Simulation summary

MACE-MPA-0 (machine-learned potential) run on TiRu3Al2 in P-3m1 finished: cell volume per atom = 14.0 A^3/atom
MEAM (force field) run on w-aluminum nitride, pressurized to 1.5 GPa finished: cell volume per atom = 10.4 A^3/atom [expt.: AlN (P63mc) at ambient pressure: volume 10.43 Å³/atom (diffraction)]